Computed values

- BiInTe2 (R3m), substitutional cadmium on the indium site (Cd_In), 1-in-7 replacement: DFT (r2SCAN) lattice parameter a 4.442 Å, unit cell dimension c 24.35 Å, avg. dopant–NN distance (6 neighbors) 3.325 Å, relative change in mean atomic volume -2.711 %
- VZr4CN4 (I4mm): DFT (PBEsol) V/N 11.4 Å^3/atom
- AlRuCaBaO6 (F-43m): MACE-MPA-0 (machine-learned potential) (remark: not the ground state) heat of formation -2.37 eV/atom
- NiNb2Ge2 (C2/m): DFT (r2SCAN) lattice parameter a 9.733 Å, cell parameter along the b axis 3.771 Å, unit cell dimension c 9.325 Å, calculated density 8.558 g/cm³, mean distance to the closest neighbouring atom 2.426 Å, angle between the a and c axes of the conventional cell 117.9 °
- KCNS (010) surface (Pbcm), 16.4 Å thick film: r2SCAN+rVV10 VBM depth below vacuum 6.19 eV
- Ag5NaAs2S8 (Pm): M08-HX calculated bandgap 4.41 eV
- AlCo3Sc2 (R-3m): AM05 (remark: doubtful: it includes the strain energy of another functional's geometry) heat of formation -0.43 eV/atom
- Al3Ga4P3As4 (R3m), neutral phosphorus self-interstitial (P_i), pure-element reservoirs, 42-atom supercell: r2SCAN+rVV10 defect formation energy 3.21 eV
- CrPS4 (chromium thiophosphate) (C2/m), substitutional antimony on the phosphorus site (Sb_P), 1-in-6 replacement: DFT (r2SCAN) M_tot per cell 18 μB, maximum spin magnetic moment on a single atom 2.854 μB
- Mn4WTi (F-43m), neutral interstitial hydrogen (H_i), 24-atom supercell: hybrid DFT (HSE06) density of states within about 0.4 eV of the Fermi energy 0.744 states/eV per atom
- Al3CuCa2 (10-10) surface (P63/mmc), 14.5 Å thick film: SCAN+rVV10 E_vac − EF 3.00 eV
- In3Hf2Mg (P4/mmm): vdW-DF3-opt1 density of states within about 0.2 eV of the Fermi energy 0.485 states/eV per atom
- ScAlO3 perovskite (Pnma), (100) surface, 7.8 Å film: DFT (PBEsol) VBM depth below vacuum 6.49 eV
- SnPd3 (I4/mmm), neutral tin monovacancy (V_Sn), 32-atom supercell: OFR2 density of states within about 0.4 eV of the Fermi energy 0.511 states/eV per atom
- B-Ta2O5 (C2/c), Ir substituting for Ta, 1 in 8: HLE16 M_tot per cell 2.001 μB, maximum spin magnetic moment on a single atom 0.932 μB
- PdPt7Ge3Si5 (Pm): MS-PBEl density of states within about 0.4 eV of the Fermi energy 0.263 states/eV per atom
- Ga2CuLaMg (100) surface (I-4m2), 4.3 Å thick film: WC (remark: doubtful: it includes the strain energy of another functional's geometry) surface energy per unit area 1.24 J m⁻²
- Cu4HfY (P4/mmm), substitutional silver on the copper site (Ag_Cu) (10-fold site), Ag doping level: 12.5%: hybrid DFT (HSE06) density of states within about 0.4 eV of the Fermi energy 0.309 states/eV per atom
- CdPdCa (Pnma), neutral calcium-on-cadmium antisite defect (Ca_Cd), 24-atom supercell: OFR2 density of states within about 0.4 eV of the Fermi energy 0.427 states/eV per atom
- Ti2In (Cmcm), (001) surface, 12.0 Å film: HSEsol E_vac − EF 4.46 eV
- Ga2Pt9Y (P4/mmm), neutral platinum monovacancy (V_Pt) (site 2 of 4), pure-element reservoirs, 24-atom supercell: DFT (PBEsol) defect formation energy 1.26 eV
- AlInS3 (Cmc21): HISS calculated bandgap 3.63 eV
- Sc9ZrIn2 (P4/mmm): DFT (r2SCAN) heat of formation -0.23 eV/atom
- SnSSe (C2): PBE0 calculated widest band gap in the vicinity of the Fermi level 3.131 eV, calculated HOMO-LUMO energy gap ΔEHL 3.131 eV; vs expt.: SnSSe (alloy, P-3m1): band gap 1.59 eV (nanostructure, diffuse reflectance)
- La2Pd6Al (R-3m), (0001) surface, 11.6 Å film: DFT (PBEsol) density of states within about 0.2 eV of the Fermi energy 0.345 states/eV per atom
- LiC2HO2 (010) surface (P-1), 9.4 Å thick film: hybrid DFT (HSE06) VBM depth below vacuum 7.34 eV
- ordered Sr1.25Ca0.75Ni (P1): PET-OMat-S (machine-learned potential) polycrystalline shear modulus in the Voigt-Reuss-Hill approximation 10.67 GPa, E_Hill 26.49 GPa, highest Γ-point phonon frequency of the simulation cell 206.2 1/cm, formation energy referenced to the C2/m phases of Ca2Ni and Sr2Ni 5.712 meV per atom, ν_VRH 0.241, speed of sound (longitudinal, polycrystalline) 3.063 km s⁻¹
- MoTiC2 (R-3m): BEEF-vdW density of states within about 0.2 eV of the Fermi energy 0.341 states/eV per atom, Fermi velocity averaged over the Fermi surface 5.116 10⁵ m/s
- BiNaK2 (P63/mmc), neutral potassium monovacancy (V_K), 32-atom supercell: DFT (PBEsol) (remark: doubtful: the moment doesn't fit the electron count, so bands are partly filled on this k-mesh) calculated HOMO-LUMO energy gap ΔEHL 0.000 eV
- SeO2 (selenium dioxide) (Pmc21), substitutional bismuth on the selenium site (Bi_Se) (site 2 of 2), 1-in-8 replacement: DFT-LDA (remark: doubtful: it includes the strain energy of another functional's geometry) energy of substitution 0.05 eV
- SnPbSe2 (100) surface (P4/nmm), 8.5 Å thick film: DFT (PBEsol) surface energy per unit area 0.33 J m⁻²
- Rb2KTeH (P4/mmm), neutral Te vacancy, 40-atom cell, from the pure elements: TM (remark: doubtful: it includes the strain energy of another functional's geometry) defect formation energy 4.03 eV